First-principles data

[PET-OMat-S (machine-learned potential)] K6O2S in P-31m, no. 162, at 1.5 GPa (remark: without LO-TO splitting): highest zone-center phonon = 304 cm-1
[r²SCAN] Al3BN4 in P-43m, -0.5% biaxial strain in the (110) plane: static dielectric constant = 9.5
[LDA (VWN)] HfPd5 in P2/m, no. 10: density of states within about 0.4 eV of the Fermi level = 0.560 states/eV per atom
[PET-OMAD-S (machine-learned potential)] WPt2 in Immm, -2.25% uniaxial strain along [100], other dimensions held (remark: without LO-TO splitting): highest zone-center phonon = 191 cm-1
[LDA] Ga2MgO6Sn in P-3m1, no. 164: theoretical smallest direct gap = 0.560 eV
[LDA] AlNTi2 in R-3m, no. 166: density of states within about 0.2 eV of the Fermi level = 0.460 states/eV per atom, mean Fermi velocity = 3.223 10⁵ m/s
[r²SCAN] CdMg3SSeTe2 in Cm, no. 8, at 2 GPa: volume = 28.1 Å³/atom
[GGA-PBEsol] CdNa2Se2SiTe2 in C2, no. 5: density = 4.551 g/cm³, mean distance to the nearest neighbour = 2.552 Å, lattice constant a = 13.64 Å, lattice constant b = 5.265 Å, lattice constant c = 6.220 Å, β of the conventional cell = 101.5 °
[OFR2] Ti2W3 in R-3m, no. 166: density of states within about 0.2 eV of the Fermi level = 1.135 states/eV per atom
[TPSS] BaCa3O4 in Cmmm, no. 65: formation energy = -2.82 eV/atom
[MACE-MPA-0 (machine-learned potential)] HfMo3C2N2 in P-3m1: lowest optical phonon at the zone centre (negative if imaginary) = 54.41 cm⁻¹
[PBE0] Br2GeY2 in R-3m, no. 166: theoretical band gap = 1.19 eV
[r²SCAN] InNZn2 in R-3m, no. 166: formation energy = 0.14 eV/atom
[HSE06] CaLa2NSn in P4/mmm, no. 123: volume = 25.6 Å³/atom
[MACE-MPA-0 (machine-learned potential)] Hf2IrRu3Y2 in I4mm, no. 107: transverse speed of sound in a polycrystal = 2.468 km/s, elastic Debye temperature = 310.4 K
[GGA-PBEsol] Ga3BN3As in P3m1: volume = 12.0 Å³/atom
[SevenNet-l3i5 (machine-learned potential)] Sc2Sn in P63/mmc, no. 194 (remark: without LO-TO splitting): highest zone-center phonon = 202 cm-1
[GGA-PBEsol] barium nickelate in P63mc, no. 186, +2% biaxial strain in the (0001) plane: lowest optical phonon at the zone centre (negative if imaginary) = 50.88 cm⁻¹
[r²SCAN] Cu2GaScSe4 in I-42m, no. 121: hole mass (harmonic mean over directions) = 0.913 m_e
[PET-MAD-S 1.6 (machine-learned potential)] Au4In2SnBi3Sb2 in I-42m: highest zone-centre vibration of the computed cell = 141.6 cm⁻¹, energy of mixing from Au2InSn2Sb and Au2InBi2Sb in the P-4m2 structure = -5.193 meV/atom
[r²SCAN] Hf3Pb in Cmcm, no. 63: volume = 22.1 Å³/atom
[PET-MAD-S 1.6 (machine-learned potential)] fluorite calcium fluoride: volume = 13.5 Å³/atom [measured: volume = 13.59 Å³/atom (298 K, diffraction)]
[GGA-PBEsol] AgAuCu2Sn2 in I4mm, no. 107: bulk modulus = 100 GPa
[LDA] ZrSi in P21/m: volume = 16.9 Å³/atom [measured: ZrSi (Cmcm): volume = 17.49 Å³/atom (diffraction)]